Compound, Symmetry, Case, Theory, Remark, Result, expt.
HfTiNi2Cu2In2, P-4m2, "Sn substituting for In (site 1 of 2), 1 in 8", SevenNet-l3i5 (machine-learned potential), -, energy of substitution -0.24 eV, -
cubic Cr2CuO4, -, "neutral missing O atom, supercell size: 28 atoms, reference: pure elements", DFT (PBEsol), -, formation energy 4.61 eV, -
Pd, Cmcm, -, r2SCAN+D3(BJ)-ATM, -, electronic density of states near the Fermi level (within about 0.4 eV) 1.782 states/eV per atom, -
K2NaCuF6 (potassium sodium copper fluoride), Fm-3m, -, DFT (PBEsol), not the ground state, atomic volume 14.0 A^3/atom, -
GaAl3BAs5, Imm2, -, HSE06 hybrid DFT, -, a-axis lattice constant 3.863 Å; cell length b 3.864 Å; c 28.00 Å; mass per unit volume 4.261 g/cm3; mean nearest-neighbour distance 2.366 Å; minimum interatomic distance 2.233 Å, -
LiCu3TiTe4 (lithium copper titanium telluride), P-43m, "neutral missing Te atom, periodic cell with 36 atoms", DFT-LDA, -, theoretical maximum gap around the Fermi energy 0.633 eV; theoretical energy gap between occupied and unoccupied states 0.633 eV, "undoped LiCu3TiTe4 (P-43m): band gap 1.34 eV (powder, diffuse reflectance)"
Na2MnSnSe4 (sodium manganese tin selenide), I-4, "neutral missing Na atom (site 1 of 2), supercell size: 32 atoms, reference: pure elements", DFT-LDA, doubtful: it includes the strain energy of another functional's geometry, formation energy 2.48 eV, -
ZnHg2STe2, P3m1, "(11-20) face, film 6.5 angstroms in thickness", DFT (PBEsol), -, conduction band minimum below the vacuum level 4.24 eV, -
Hf-Pd-In compound HfPd5In4, P4/mmm, "(110) face, film 4.7 angstroms in thickness", BEEF-vdW, doubtful: it includes the strain energy of another functional's geometry, surface energy σ 0.85 J/m2, -
ordered Ge1.5Si1.5N4, P-6, -, r2SCAN meta-GGA, -, median optical transition energy 9.829 eV, -
Ba-Pd-Sn compound BaPdSn, P213, -, r2SCAN meta-GGA, -, a-axis lattice constant 7.157 Å; mass per unit volume 6.567 g/cm3; mean nearest-neighbour distance 2.828 Å; minimum interatomic distance 2.592 Å, -
P, -, 2D sheet, EV93, -, conduction band minimum below the vacuum level 3.74 eV, -
Sc-Pd-Ga compound ScPdGa5, P4/mmm, "neutral Sc-on-Pd antisite, periodic cell with 28 atoms", DFT (PBEsol), -, electronic density of states near the Fermi level (within about 0.4 eV) 0.382 states/eV per atom, -
Y2PdAs2 (yttrium palladium arsenide), P63mc, "Pt replacing Pd, 1 in every 8 substituted", AM05, doubtful, electronic density of states near the Fermi level (within about 0.4 eV) 0.243 states/eV per atom, -
Ni3Cu, C2/m, "(010) surface, 4.9 Å film", HSE06 hybrid DFT, doubtful: it includes the strain energy of another functional's geometry, surface energy σ 1.50 J/m2, -
W3GeSi5, Fmm2, "Nb replacing W (next to 3 Ge and 7 Si), Nb doping level: 16.7%", r2SCAN meta-GGA, -, electronic density of states near the Fermi level (within about 0.4 eV) 0.204 states/eV per atom, -
Mg2Cr2O7 (magnesium chromium oxide), C2/m, "(110) face, film 14.8 angstroms in thickness", DFT-LDA, -, highest spin magnetic moment among all atomic sites 1.690 Bohr magnetons, -
Ti-W-Al compound Ti2WAl, Fm-3m, "(110) face, film 4.5 angstroms in thickness", DFT (PBEsol), -, electronic density of states near the Fermi level (within about 0.2 eV) 1.603 states/eV per atom, -
Ag3Al5, P3m1, "Zn substituting for Al (site 6 of 10), 3.33% Zn", HSE12, "doubtful: differences from other cells or methods may come from unequal k-meshes, smearings or other settings", electronic density of states near the Fermi level (within about 0.4 eV) 0.294 states/eV per atom, -
V3Rh7, C2/m, "(110) surface, 14.5 Å film", HSE06 hybrid DFT, doubtful: it includes the strain energy of another functional's geometry, surface energy σ 2.71 J/m2, -
Na2Cu2ZrS4 (sodium copper zirconium sulfide), C2/m, "(010) face, film 3.7 angstroms in thickness", DFT (PBEsol), -, theoretical bandgap 2.06 eV, -
CaCl2 (calcium chloride), P42/mnm, "Na replacing Ca, 1 in every 8 substituted", r2SCAN meta-GGA, -, energy of substitution 5.22 eV, -
Bi6SbAs3Se4, P1, -, PET-MAD-S 1.6 (machine-learned potential), -, formation energy -0.15 eV per atom, -
CaAsSe3, P1, "Sr replacing Ca (next to 7 Se), Sr doping level: 16.7%", RS-DDH, -, theoretical maximum gap around the Fermi energy 1.958 eV; theoretical energy gap between occupied and unoccupied states 1.958 eV, -